First-principles data

| crystal | space group | system | theory | result | experiment |
|---|---|---|---|---|---|
| CsFe2As2 | I4/mmm | - | optB88-vdW | net moment 0.29 μB/atom | - |
| Pb5Se6 | C2/m, #12 | - | DFT-r2SCAN | energy of formation -0.52 eV/atom | - |
| o-zirconium(IV) nitride | - | - | GAM | energy of formation -0.92 eV/atom | - |
| Pd2SeS3 | P21, #4 | - | r2SCAN+rVV10 | lattice constant a 5.646 Å; lattice constant b 5.546 Å; lattice constant c 7.591 Å; density 5.421 g/cm³; mean distance to the nearest neighbour 2.222 Å; β of the conventional cell 90.08 ° | - |
| C2N2O | Cmce, #64 | - | rVV10 | energy of formation 0.40 eV/atom | - |
| bismuth(III) selenide | P31c, #159 | - | DFT-PBEsol | theoretical smallest direct gap 0.187 eV | Bi2Se3 (tetradymite, R-3m): band gap = 0.27 eV (298 K) |
| mercury(I) fluoride | I4/mmm, #139 | P = 0.5 GPa | PET-OMat-S+D3(BJ) (machine-learned potential) | volume 18.8 Å³/atom | HgF (I4/mmm) at ambient pressure: volume = 18.25 Å³/atom (diffraction) |
| Ti2CoSi2 | P4/mbm | - | DFT-HSE06 | energy of formation -0.70 eV/atom | - |